crystal  symmetry  system  experiment  theory  calculated band-gap energy [eV]
tetragonal YNi2B2C  I4/mmm  -1.2% biaxial strain in the (100) plane  unstrained YNi2B2C (I4/mmm): band gap = 0 eV (a metal, no gap)  GGA-PBEsol  0.00
vacancy-ordered double perovskite Rb2TiCl6  Fm-3m  -  -  HSE  3.50
monoclinic CsCuSe  P2_1/m  -  -  GGA-PBEsol  1.47
rhombohedral In2Ga5Sb7  R3m  -  -  DFT-LDA  0.00
monoclinic PbBr3  C2/m  +2.25% shear strain between [100] and [010]  -  DSH+SOC  3.22
rhombohedral Sr2AuO2I  R-3m  -  -  vdW-DF2  2.69
tetragonal Bi2O2Se  I4/mmm  +2.4% shear strain between [100] and [001]  -  SCAN  0.70
hexagonal NaIO3  P6_3  -  -  HSE  5.46
orthorhombic InGa5As6  Pmm2  -  -  B3PW91  1.26
AgInTe2  I-42d  -  band gap = 1.04 eV  DD-RSH-CAM  1.09
hexagonal Ag2Te  P6_3/mmc  -  Ag2Te (P21/c): band gap = 0.06 eV  HLE17  0.00
chalcopyrite LiInSe2  I-42d  -  LiInSe2 (Pna21): band gap = 2.86 eV  evGW0@r2SCAN  3.13